Within r2SCAN meta-GGA, BaS4Se2Ta2 [Cm, monoclinic] is found to have a hole mass (harmonic mean over directions) of 0.550 m_e.
Within GGA-PBEsol, KLaZr2O6 [C2/m] is found to have a hole mass (harmonic mean over directions) of 2.054 m_e.
HfWO5 [Pm] (+2% biaxial strain in the (001) plane) was studied in r2SCAN meta-GGA (remark: doubtful), where its hole mass (harmonic mean over directions) equals 2.479 m_e.
SrCaS2O8 [R-3] (-1.6% uniaxial strain along [0001]) was studied in MVS, where its hole mass (harmonic mean over directions) equals 3.035 m_e.
Ga2Te5 [I4/m, tetragonal] was studied in GGA-PBEsol, where its hole mass (harmonic mean over directions) equals 0.297 m_e.
Within GGA-PBEsol, AgGaSe2 [Ibam, orthorhombic] (remark: doubtful) is found to have a hole mass (harmonic mean over directions) of 0.727 m_e.
InN2Sc [P-3m1, trigonal] was studied in r2SCAN+rVV10 (remark: doubtful), where its hole mass (harmonic mean over directions) equals 0.301 m_e.
Within GGA-PBEsol, Ba2AuO2Br [R-3m] (remark: doubtful) is found to have a hole mass (harmonic mean over directions) of 3.968 m_e.
Within r2SCAN meta-GGA, CGeSiSn [I212121, orthorhombic] (+2% uniaxial strain along [010], other dimensions held) is found to have a hole mass (harmonic mean over directions) of 0.467 m_e, an energy relative to the unstrained cell of 4.014 meV/atom and a uniaxial stress, positive in tension of 3.674 GPa.
Within rSCAN, AgF2H [R-3m, rhombohedral] (-1% biaxial strain in the (0001) plane) (remark: doubtful) is found to have a hole mass (harmonic mean over directions) of 6.356 m_e.
Within rev-vdW-DF2, As2SSe2 [R-3m, rhombohedral] (-1.2% uniaxial strain along [11-20]) is found to have a hole mass (harmonic mean over directions) of 0.218 m_e, an energy relative to the unstrained cell of 1.039 meV/atom and a uniaxial stress, positive in tension of -1.233 GPa.
FeC4O4 [Ibam] was studied in r2SCAN+rVV10, where its hole mass (harmonic mean over directions) equals 2.742 m_e.
Within TASK, Cl8PbSrZn2 [I-4, tetragonal] is found to have a hole mass (harmonic mean over directions) of 1.401 m_e and a median energy of the optical transitions of 11.27 eV.
C7H4Br2Se [P21/m, monoclinic] was studied in HSE06+D3(BJ) (remark: doubtful), where its hole mass (harmonic mean over directions) equals 3.146 m_e.
Within LAK, PbSe5Sr4 [I4/mmm, tetragonal] is found to have a hole mass (harmonic mean over directions) of 0.270 m_e.
H4MnO2Cl2 [C2/m] (+3% uniaxial strain along [001]) was studied in GGA-PBEsol (remark: not the ground state; doubtful), where its hole mass (harmonic mean over directions) equals 1.833 m_e.
Ba2O9SrTiZr2 [P-3m1, trigonal] was studied in mTASK (remark: doubtful), where its hole mass (harmonic mean over directions) equals 1.274 m_e.
A sheet of WMo2S6 was studied in GFN1-xTB (tight binding), where its hole mass (harmonic mean over directions) equals 1.455 m_e.
Rb2S4SrZn2 [C2/m, monoclinic] was studied in GGA-PBEsol (remark: doubtful), where its hole mass (harmonic mean over directions) equals 0.943 m_e.
Within MS2, BeGeNa2S4 [I-4, tetragonal] is found to have a hole mass (harmonic mean over directions) of 0.690 m_e.
Within r2SCAN meta-GGA, Ag2S3Si [Cc, monoclinic] (remark: doubtful) is found to have a hole mass (harmonic mean over directions) of 1.669 m_e.
O9Si4Sr [P-6c2, hexagonal] was studied in TM, where its hole mass (harmonic mean over directions) equals 2.020 m_e.
Within DFT-LDA, C17H10N5O8S4 [P-1, triclinic] (remark: doubtful) is found to have a hole mass (harmonic mean over directions) of 2.987 m_e.
Within r2SCAN meta-GGA, AsPSnZn [I212121, orthorhombic] (+1.2% uniaxial strain along [100]) is found to have a hole mass (harmonic mean over directions) of 0.127 m_e, an energy relative to the unstrained cell of 0.706 meV/atom and a uniaxial stress, positive in tension of 0.836 GPa.
N2Se2Sr5 [C2/m, monoclinic] (at 8 GPa) was studied in r2SCAN meta-GGA, where its hole mass (harmonic mean over directions) equals 0.881 m_e.
BeSe2Te3Zn4 [R3m, rhombohedral] was studied in r2SCAN meta-GGA, where its hole mass (harmonic mean over directions) equals 0.316 m_e.
FeSi2 [Cmce] (+1.5% biaxial strain in the (100) plane) was studied in GGA-PBEsol, where its hole mass (harmonic mean over directions) equals 0.258 m_e, its energy relative to the unstrained cell equals 7.872 meV/atom and its mean in-plane stress, positive in tension equals 6.725 GPa. In experiments on unstrained FeSi2 (Cmce), the hole mass is 0.9 m_e (multi-band fit to Udono's measured conductivity).
N3NbSr2 [C2/c, monoclinic] (-1% biaxial strain in the (001) plane) was studied in GGA-PBEsol, where its hole mass (harmonic mean over directions) equals 1.630 m_e, its energy relative to the unstrained cell equals 1.785 meV/atom and its mean in-plane stress, positive in tension equals -1.552 GPa.
BaCaS4Sr2 [Cmmm, orthorhombic] (-2% biaxial strain in the (001) plane) was studied in MS0, where its hole mass (harmonic mean over directions) equals 0.614 m_e, its energy relative to the unstrained cell equals 7.898 meV/atom and its mean in-plane stress, positive in tension equals -2.233 GPa.
CuGa2PS2 [I-4m2, tetragonal] was studied in r2SCAN meta-GGA, where its hole mass (harmonic mean over directions) equals 0.405 m_e.
Within optB86b-vdW, C17H22O5S [P1, triclinic] (at 6 GPa) is found to have a hole mass (harmonic mean over directions) of 2.743 m_e.
hexagonal perovskite BaNiO3 was studied in PBEsol+U, where its hole mass (harmonic mean over directions) equals 3.043 m_e.